Calculated properties

r²SCAN predicts that TlC2O2 (space group C2/m) has a formation energy from the elements of -0.6 eV/atom.
r²SCAN gives Ru$_4$SrAs$_{12}$ (space group #204) an atomic volume of 18 Å³/atom.
r2SCAN+rVV10 predicts that CsSb$_2$I$_5$Cl$_2$ (space group #42) (remark: or more) has a m*$_e$ along the heaviest axis of 50 m_e and a hole effective mass in the heaviest direction of 50 m_e.
r2SCAN, averaged at 300 K predicts that GaSi3P (space group Pmn21) has a mean hole effective mass m$_h$* of 0.37 m_e.
r²SCAN gives Li2O2 (space group Pnma) a low-frequency dielectric constant of 8.
r2SCAN+rVV10 gives BaO (barium oxide) (space group #194) an atomic volume of 25 Å³/atom.
r²SCAN gives Bi$_3$AgO$_4$Cl$_2$ (space group #38) an atomic volume of 18 Å³/atom.
LDA predicts that RhYGe (space group #62) has a mass per unit volume of 8.24 g/cm³ and an electronic density of states at the Fermi level N(E$_F$) of 0.44 per eV per atom.
In experiments on SnHgTl2Se4 (I-42m), the band gap is 1.26 eV. HSE06 predicts that SnHgTl$_2$Se$_4$ (space group #121) has a computed minimum direct band gap of 1.13 eV.
HSE06 gives Mg$_2$P$_2$Se$_6$ (space group #148) a computed minimum direct band gap of 2.92 eV.
phonons alone in PBEsol, with the spins held in order, at 300 K predicts that Rh2CoAl (space group Fm-3m) has a phonon contribution to the electrical resistivity at room temperature of 6.85 μΩ·cm and a phonon-limited electron mean free path at room temperature of 43.0 nm.
r2SCAN+rVV10 gives YSbO2I2 (space group Cm) a magnetization M of 0.0 Bohr magnetons per atom.